Calculated properties

We ran PBE+D3(BJ) on Sr3PBi in Pm-3m and found that its atomic volume is 38 Å^3/atom.

We ran SevenNet-0 (machine-learned potential) on intermetallic YbMg2Bi2 in P-3m1 (under biaxial strain of -1.2% in the (0001) plane) and found that its atomic volume is 30 Å^3/atom. In experiments on unstrained YbMg2Bi2 (P-3m1), the volume is 29.57 Å³/atom (173 K, diffraction).

When Cd2SSe in R3m is calculated with HSE06@PBE, the computed VBM–CBM gap is 1.5 eV.

When the calcium iron hafnium oxide CaFe2HfO6 in R32 (at a pressure of 6 GPa) is calculated with GGA-PBEsol, the magnetic moment is 0.2 μB per atom.

When intermetallic WMo2 in P-3m1 (+3% uniaxial deformation along [0001]) is calculated with r²SCAN, the density of states within about 0.2 eV of the Fermi energy is 0.513 states/eV per atom, the mean Fermi velocity ⟨v_F⟩ is 7.826 10⁵ m/s and the uniaxial stress σ (positive in tension) is 8.425 GPa.

When the zinc indium lead oxide ZnIn2PbO6 in P-6m2 is calculated with SevenNet-l3i5 (machine-learned potential), the atomic volume is 14 Å^3/atom.

We ran PET-MAD-S 1.6 (machine-learned potential) on In2TeSe in P4/mmm (remark: without LO-TO splitting) and found that its highest phonon wavenumber at q = 0 (without LO–TO splitting) is 98 cm-1.

We ran GGA-PBE on W in Im-3m and found that its bulk modulus K is 310 GPa. Measurements on W (Im-3m) find a bulk modulus of 323 GPa (bcc).

When KLaHf2O6 in P4/mmm is calculated with LDA, the computed VBM–CBM gap is 3.4 eV.

We ran GW (G0W0 from PBE) on thortveitite (Sc2Si2O7) and found that its computed E_g (direct) is 7.391 eV.

We ran GGA-PBE on an isolated sheet of indium aluminum gallium selenide InAl2GaSe6 (+1.2% in-plane biaxial strain) (remark: doubtful) and found that its CBM depth below vacuum is 5.3 eV.

We ran GGA-PBEsol on Ag2AuI3 in P-3m1 (remark: doubtful) and found that its density of states within about 0.2 eV of the Fermi energy is 0.229 states/eV per atom.